{"formula": "scandium oxysulphide (Sc2O2S)", "sg": "P-3m1, #164", "case": "+1.5% biaxial strain in the (0001) plane", "xc": "DFT-r2SCAN", "volume per atom [Å³/atom]": 14, "experimental value": "unstrained Sc2O2S (P63/mmc): volume 13.43 Å³/atom (diffraction)"}
{"formula": "BeHgZn2S4", "sg": "I-42m, #121", "xc": "DFT-PBEsol", "volume per atom [Å³/atom]": 19}
{"formula": "KTlSn2Br6", "sg": "R3, #146", "xc": "r²SCAN0", "remark": "doubtful: it relaxed to a cell whose proportions differ from the given one's by over 8%", "volume per atom [Å³/atom]": 39}
{"formula": "Cd2Ga2O5", "sg": "R3m, #160", "xc": "MACE-MPA-0 (machine-learned potential)", "volume per atom [Å³/atom]": 13}
{"formula": "CdHg3SSeTe2", "sg": "Amm2, #38", "xc": "Stillinger-Weber (force field)", "volume per atom [Å³/atom]": 30}
{"formula": "Hf4PtPd", "sg": "P4/mmm, #123", "case": "+2.4% uniaxial strain along [001]", "xc": "DFT-HSE06", "volume per atom [Å³/atom]": 20}
{"formula": "Mg2CdN2", "sg": "I4/mmm, #139", "xc": "PBEsol+D3(BJ)", "volume per atom [Å³/atom]": 12}
{"formula": "Sn2GeSi7", "sg": "Imm2, #44", "xc": "DFT-r2SCAN", "volume per atom [Å³/atom]": 23}
{"formula": "WC-type ZrS", "sg": "P-6m2", "xc": "DFT-r2SCAN", "volume per atom [Å³/atom]": 18, "experimental value": "ZrS (P4/nmm): volume 19.88 Å³/atom (diffraction)"}
{"formula": "Fe3CoMn2", "sg": "P4/mmm, #123", "case": "at 5 GPa", "xc": "DFT-r2SCAN", "remark": "doubtful", "volume per atom [Å³/atom]": 11}
{"formula": "ZrRhPdCu", "sg": "Pmmm", "xc": "r²SCAN+D3(BJ)-ATM", "volume per atom [Å³/atom]": 15}
{"formula": "magnesium tetraphosphide (MgP4)", "sg": "P21/c, #14", "xc": "PET-MAD-S 1.6 (machine-learned potential)", "volume per atom [Å³/atom]": 20, "experimental value": "volume 19.46 Å³/atom (diffraction)"}
{"formula": "RbPtO6Cl", "sg": "P312, #149", "xc": "DFT-r2SCAN", "volume per atom [Å³/atom]": 15}
{"formula": "Cs4Au2SbP", "sg": "Amm2, #38", "xc": "PET-OMat-S (machine-learned potential)", "volume per atom [Å³/atom]": 41}
{"formula": "Ni2Co3Pd", "sg": "P-6m2, #187", "case": "-0.5% biaxial strain in the (11-20) plane", "xc": "r²SCAN+rVV10", "volume per atom [Å³/atom]": 11}
{"formula": "Zr2AgAuZn2", "sg": "P-6m2, #187", "case": "at 7.5 GPa", "xc": "DFT-PBEsol", "volume per atom [Å³/atom]": 16}
{"formula": "Ag4Cd2InGa", "sg": "Cmmm, #65", "xc": "r²SCAN+SOC", "volume per atom [Å³/atom]": 19}
{"formula": "MgAlB4", "sg": "P6/mmm, #191", "case": "1 + 1 superlattice", "xc": "DFT-PBEsol", "volume per atom [Å³/atom]": 9}
{"formula": "TiV2Ru", "sg": "F-43m", "case": "at 3 GPa", "xc": "DFT-HSE06", "volume per atom [Å³/atom]": 13}
{"formula": "BaCdAu2Ga", "sg": "I-4m2, #119", "xc": "PET-OMat-S (machine-learned potential)", "volume per atom [Å³/atom]": 26}
{"formula": "SrSnC", "sg": "P4/nmm", "xc": "PET-OMAD-S (machine-learned potential)", "volume per atom [Å³/atom]": 23}
{"formula": "Ag2CdI4", "sg": "I-42m", "case": "+2.4% biaxial strain in the (100) plane", "xc": "DFT-PBEsol", "volume per atom [Å³/atom]": 37}
{"formula": "FeTaF6", "sg": "Fm-3m, #225", "case": "+1% uniaxial strain along [001]", "xc": "CHGNet 0.3.0 (machine-learned potential)", "volume per atom [Å³/atom]": 17}
{"formula": "MgScIrGe", "sg": "F-43m, #216", "xc": "PET-OMat-S (machine-learned potential)", "volume per atom [Å³/atom]": 16}
{"formula": "BaAg2GeS2Te2", "sg": "C2, #5", "xc": "DFT-HSE06", "volume per atom [Å³/atom]": 29}
{"formula": "ScNi2B2", "sg": "C2/c, #15", "xc": "DFT-r2SCAN", "volume per atom [Å³/atom]": 11}
{"formula": "lead monotelluride (PbTe)", "sg": "P63/mmc, #194", "case": "-0.8% uniaxial strain along [11-20]", "xc": "DFT-HSE06", "volume per atom [Å³/atom]": 35, "experimental value": "unstrained PbTe (Fm-3m): volume 33.36 Å³/atom (120 K, diffraction)"}
{"formula": "IrPt7", "sg": "Fm-3m", "xc": "r²SCAN+SOC", "volume per atom [Å³/atom]": 15}
{"formula": "CoPt2NiSi2", "sg": "R3m, #160", "xc": "r²SCAN+rVV10", "volume per atom [Å³/atom]": 14}
{"formula": "Mg5ZnO6", "sg": "P-4m2, #115", "case": "at 6 GPa", "xc": "rigid-ion Morse (force field)", "volume per atom [Å³/atom]": 14}
{"formula": "SnGe3C2", "sg": "Cm, #8", "case": "at 4 GPa", "xc": "HSE12s", "volume per atom [Å³/atom]": 16}
{"formula": "In3Al2Sb5", "sg": "Imm2, #44", "xc": "DFT-r2SCAN", "volume per atom [Å³/atom]": 33}